Computed values

compound  space group  system  theory  remark  result  experiment
CaCu5-type LaNi5  P6/mmm  -  r²SCAN  -  density of states N(E) averaged over approximately EF ± 0.2 eV 0.686 states/eV per atom; DOS spin polarization near EF -55.60 %; max. atomic spin moment ms 0.424 Bohr magnetons  -
WHfO₄ (tungsten hafnium oxide)  No. 65  on the lattice of WTiO4  GGA-PBEsol  -  density of states N(E) averaged over approximately EF ± 0.2 eV 0.541 states/eV per atom  -
ZrW₂NbC₄ (zirconium tungsten niobium carbide)  No. 25  at 5 GPa  r²SCAN  -  density of states N(E) averaged over approximately EF ± 0.2 eV 0.532 states/eV per atom  -
Ag-In compound AgIn  No. 164  -  GGA-PBEsol  doubtful: the k-mesh, or the interpolation on it, may be too coarse  density of states N(E) averaged over approximately EF ± 0.2 eV 0.295 states/eV per atom; mean carrier speed at the Fermi energy 9.906 10⁵ m/s  -
Si₃GeSn₂  No. 44  -  LDA  doubtful  density of states N(E) averaged over approximately EF ± 0.2 eV 0.046 states/eV per atom  -
Sc2TaNbSe6  R3  -  LDA  -  density of states N(E) averaged over approximately EF ± 0.2 eV 0.517 states/eV per atom  -
ZrVNiSi2  I-4m2  -  GGA-PBEsol  -  density of states N(E) averaged over approximately EF ± 0.2 eV 1.020 states/eV per atom; DOS spin polarization near EF -10.34 %; max. atomic spin moment ms 0.289 Bohr magnetons  -
Pb2SiGe3  P3m1  -  LDA  -  density of states N(E) averaged over approximately EF ± 0.2 eV 0.125 states/eV per atom  -
RuTiO₄ (ruthenium titanium oxide)  No. 65  on the lattice of ZrTiO4  optB88-vdW  -  density of states N(E) averaged over approximately EF ± 0.2 eV 0.634 states/eV per atom; max. atomic spin moment ms 0.000 Bohr magnetons  -
C15 Ni₂La  -  +1% biaxial strain in the (110) plane  GGA-PBE  -  density of states N(E) averaged over approximately EF ± 0.2 eV 0.602 states/eV per atom; strain energy Es 1.284 meV per atom; avg. in-plane stress (+ = tension) 1.292 GPa  -
Au-Sn compound AuSn₂  No. 225  on the lattice of IrSn2  GGA-PBE  -  density of states N(E) averaged over approximately EF ± 0.2 eV 0.508 states/eV per atom; elastic constant C11 174.8 GPa; elastic constant C12 125.8 GPa; elastic constant C44 -10.71 GPa  -
Ta-Ru-Co compound TaRuCo₂  No. 123  -  r2SCAN+rVV10  -  density of states N(E) averaged over approximately EF ± 0.2 eV 0.880 states/eV per atom; mean carrier speed at the Fermi energy 3.501 10⁵ m/s  -
Cu3Zn2Al5  Cm  -2.4% uniaxial strain along [001]  LDA  -  density of states N(E) averaged over approximately EF ± 0.2 eV 0.224 states/eV per atom; strain energy Es 2.707 meV per atom; σ (uniaxial, tension positive) -2.958 GPa  -
ψ-In₂Au₃  -  -  PBE+D3  -  density of states N(E) averaged over approximately EF ± 0.2 eV 0.293 states/eV per atom  -
InGaO₂ (indium gallium oxide)  No. 160  -  GGA-PBE  -  density of states N(E) averaged over approximately EF ± 0.2 eV 0.116 states/eV per atom  -
Fe-Rh-Ni-Al compound FeRhNiAl  No. 47  -  GGA-PBEsol  -  density of states N(E) averaged over approximately EF ± 0.2 eV 0.954 states/eV per atom; mean carrier speed at the Fermi energy 2.522 10⁵ m/s; DOS spin polarization near EF -68.90 %; max. atomic spin moment ms 2.816 Bohr magnetons  -
L11 PtPd  -  -  LDA  -  density of states N(E) averaged over approximately EF ± 0.2 eV 1.833 states/eV per atom; mean carrier speed at the Fermi energy 3.527 10⁵ m/s  -
B₂NAs  No. 164  -  LDA  -  density of states N(E) averaged over approximately EF ± 0.2 eV 0.100 states/eV per atom  -
SnGe (tin germanide)  No. 216  -  GGA-PBE  doubtful  density of states N(E) averaged over approximately EF ± 0.2 eV 0.046 states/eV per atom  -
La-Zn compound LaZn₂  No. 74  -  GGA-PBEsol  -  density of states N(E) averaged over approximately EF ± 0.2 eV 0.805 states/eV per atom  -
Pt2Pd3Ge2Si3  P3m1  at 10 GPa  GGA-PBEsol  -  density of states N(E) averaged over approximately EF ± 0.2 eV 0.392 states/eV per atom  -
LaFe₂Si₂ (lanthanum iron silicide)  No. 139  -  WC  -  density of states N(E) averaged over approximately EF ± 0.2 eV 0.681 states/eV per atom  -
Ca₃Hf₃Al₂C₂ (calcium hafnium aluminum carbide)  No. 115  -  r²SCAN  -  density of states N(E) averaged over approximately EF ± 0.2 eV 0.293 states/eV per atom  -
WTiSi4  C2/m  -  GGA-PBE  -  density of states N(E) averaged over approximately EF ± 0.2 eV 0.312 states/eV per atom  -
Ti₂WNiSi₄ (titanium tungsten nickel silicide)  No. 6  +2.4% biaxial strain in the (001) plane  GGA-PBEsol  -  density of states N(E) averaged over approximately EF ± 0.2 eV 0.539 states/eV per atom; strain energy Es 11.98 meV per atom; avg. in-plane stress (+ = tension) 5.576 GPa  -
Cu₂PbSnSe₅ (copper lead tin selenide)  No. 156  -  r²SCAN  -  density of states N(E) averaged over approximately EF ± 0.2 eV 0.625 states/eV per atom  -
FeSe (iron selenide)  -  isolated sheet, -1.5% biaxial strain in its plane  GGA-PBEsol  doubtful  density of states N(E) averaged over approximately EF ± 0.2 eV 0.736 states/eV per atom  -
L12 GaFe₃  -  -1.6% uniaxial strain along [001]  GGA-PBE  -  density of states N(E) averaged over approximately EF ± 0.2 eV 0.459 states/eV per atom; DOS spin polarization near EF -34.16 %; max. atomic spin moment ms 2.416 Bohr magnetons; strain energy Es 0.417 meV per atom; σ (uniaxial, tension positive) -0.661 GPa  unstrained GaFe3 (Fm-3m): ordered moment = 1.5 μB (for Fe, 298 K, site A)
TiTaMoSi₆ (titanium tantalum molybdenum silicide)  No. 3  -  WC  -  density of states N(E) averaged over approximately EF ± 0.2 eV 0.327 states/eV per atom  -
B20 MnSi  P213  -  WC  -  density of states N(E) averaged over approximately EF ± 0.2 eV 0.664 states/eV per atom; DOS spin polarization near EF -39.21 %; max. atomic spin moment ms 0.943 Bohr magnetons  ordered moment = 0.4 μB (cubic B20, for Mn, 0 K)
Cs₃NbAl₂B₃ (cesium niobium aluminum boride)  No. 189  on the lattice of Cs3NbAl2C3  GGA-PBE  -  density of states N(E) averaged over approximately EF ± 0.2 eV 0.937 states/eV per atom  -
SrPbRu₂O₆ (strontium lead ruthenium oxide)  No. 121  +1% biaxial strain in the (110) plane, other dimensions held  GGA-PBEsol  -  density of states N(E) averaged over approximately EF ± 0.2 eV 0.531 states/eV per atom; DOS spin polarization near EF -24.17 %; max. atomic spin moment ms 0.858 Bohr magnetons; strain energy Es 2.974 meV per atom; avg. in-plane stress (+ = tension) 4.213 GPa  -